DFT results

Ga2GeSe in I-42d; DFT (r2SCAN) (remark: doubtful); harmonic average of the effective mass of holes over crystal directions: 0.132 mₑ
Y6SiC2I6 in C2/m; DFT-LDA; calculated electronic band gap: 0.16 eV
Ti$_{10}$ZnSb$_{5}$ in C2, #5, neutral Ti$_{\mathrm{Sb}}$ (next to 10 Ti), supercell of 32 atoms; DFT-LDA (remark: doubtful: the average over energy may be far from the value at the Fermi level itself, and can even change the other way); DOS within ~0.4 eV of E$_{F}$: 1.023 states/eV per atom
ZnSi$_{3}$O$_{7}$ in Cc, #9, neutral V$_{\mathrm{Zn}}$, supercell of 44 atoms; DFT (r2SCAN); net spin magnetisation per cell: 2 μ_B; largest atomic spin magnetic moment: 0.693 μ_B
L12 CrPt$_{3}$ in Pm$\bar{3}$m, #221; TASK; DOS within ~0.4 eV of E$_{F}$: 1.089 states/eV per atom; spin polarisation in the vicinity of the Fermi level: 47.39 %; largest atomic spin magnetic moment: 3.532 μ_B [experiment: ordered moment 2.88 μB (for Cr, polarized neutron diffraction)]
1T-niobium disulphide, N$_{\mathrm{S}}$, 1 in every 18 substituted; r2SCAN+D3(BJ); unit-cell parameter a: 3.369 Å; lattice parameter c: 5.883 Å; ⟨d$_{NN}$⟩ (dopant site, 3-fold coordination): 2.000 Å; change in average atomic volume: 0.071 %
Ge$_{3}$SiC in Cm, #8, B$_{\mathrm{C}}$ (next to 3 Ge and 1 Si), 1 in every 6 substituted; DFT (r2SCAN); unit-cell parameter a: 12.11 Å; length of lattice vector b: 3.622 Å; lattice parameter c: 9.091 Å; ⟨d$_{NN}$⟩ (dopant site, 4-fold coordination): 2.105 Å; change in average atomic volume: 0.561 %
HfZr$_{2}$MoC$_{4}$ in R3m, #160, (11$\bar{2}$0) facet, slab thickness = 6.5 Å; N12 (remark: doubtful: it includes the strain energy of another functional's geometry); γ$_{surf}$: 3.12 J/m2
La2GeMoO8 in I-4, In substituting for Ge, 1 in 5; DFT (r2SCAN); unit-cell parameter a: 5.312 Å; lattice parameter c: 11.75 Å; ⟨d$_{NN}$⟩ (dopant site, 4-fold coordination): 2.084 Å; change in average atomic volume: 1.168 %
hexagonal LaH$_{3}$O$_{3}$; GW (G₀W₀@PBEsol); calculated lowest direct bandgap: 5.355 eV
In$_{2}$SnTeO$_{8}$ in Cmmm, #65; MACE-MPA-0 (machine-learned potential); volume per atom: 12.9 A^3/atom
LiZnCl$_{3}$ in C2/m, #12, nanosheet, 2-layer slab; optPBE-vdW; calculated lowest direct bandgap: 4.553 eV